In2CuLiSe4 in I-4, -1% equibiaxial strain in (001); DFT-PBEsol; calculated smallest valence-to-conduction band gap at the same k-point 0.437 eV [experiment: unstrained In2CuLiSe4 (alloy, I-42d): band gap = 1.5 eV]